First-principles data

Crystal, Space group, System, Theory, Remark, Calculated smallest direct gap [eV], measured
CdZn3Se4, P-43m, +1.6% biaxial strain in the (001) plane, HSE06@PBE, -, 1.899, "CdZn3Se4 (alloy, F-43m): band gap 2.46 eV (film, 15 K, photoluminescence)"
monoclinic ruthenium tetraoxide, C2/c, -, rev-vdW-DF2, -, 2.394, -
rhombohedral ordered PbS₀.₅Se₀.₅, R3̄m, "-1.5% uniaxial strain along [1-100], other dimensions held", HSE, -, 0.895, "unstrained PbS0.5Se0.5 (alloy, Fm-3m): band gap 0.33 eV (300 K)"
zinc-blende GaAs, F-43m, -3% uniaxial strain along [111], HSE06@PBE, -, 0.659, "unstrained GaAs (zincblende, F-43m): band gap 1.42 eV (300 K, spectroscopic ellipsometry)"
GaGe2SbS5, P3m1, -, HSE, -, 0.832, -
tetragonal Pb₂TiSnO₆, I4/m, +1% biaxial strain in the (110) plane, mBJ, -, 2.852, -
tetragonal calcium dioxide, I4/mmm, on the lattice of SrO2, GGA-PBEsol, -, 2.648, -
BaAlSiH, P3m1, +0.5% biaxial strain in the (0001) plane, rSCAN, -, 1.329, -
HfSnS4, -, sheet, GGA-PBE, -, 0.978, -
cubic potassium cadmium trifluoride, Pm3̄m, at 3 GPa, PBE0@PBE, -, 8.107, -
TlGaTi2S6, Pmm2, -, PBE0, -, 2.119, -
trigonal ScInGa₂O₆, P3m1, +1% biaxial strain in the (0001) plane, r2SCAN0, -, 4.634, -
aluminium nitride, -, -, PBEsol+D3(BJ), -, 4.328, "band gap 6.2 eV (2H, 300 K)"
rhombohedral BaSiN₂, R3m, -, HSE06@PBE, -, 2.280, "BaSiN2 (Cmce): optical gap 4.1 eV (roughly, at an unstated temperature)"
2H delafossite copper indium oxide, -, +3.6% biaxial strain in the (0001) plane, PBE+D3(BJ), doubtful: the gap is so narrow that the bands may be crossed or inverted, 0.559, -
Ga3AlP2As2, Pm, "+1.6% biaxial strain in the (001) plane, other dimensions held", LDA, -, 1.081, -
cubic thallium tantalum selenide, I4̄3m, -, r2SCAN+rVV10, -, 2.432, -
wurtzite ZnO, P63mc, -, GGA-PBEsol, -, 0.644, band gap 3.2 eV (bulk)
tetragonal Mg₂ZrSnO₆, P4/mmm, -, HSE06@PBE, -, 2.525, -
rock-salt rubidium chloride, Fm3̄m, -, GW (G0W0 from PBE), -, 7.730, band gap 8.3 eV
tetragonal zirconium orthogermanate, I4̄m2, -, r²SCAN, -, 4.258, -
InGaAl2O6, R3, -3.6% biaxial strain in the (0001) plane, GGA-PBE, -, 3.438, -
beta-antimony dioxide, C2/c, -, HSE, -, 3.501, "SbO2 (Pna21): band gap 3.26 eV (powder, UV-vis absorption at room temperature)"
tetragonal Cs₂HgO₂, I4/mmm, "+2% biaxial strain in the (001) plane, other dimensions held", SCAN, -, 2.513, -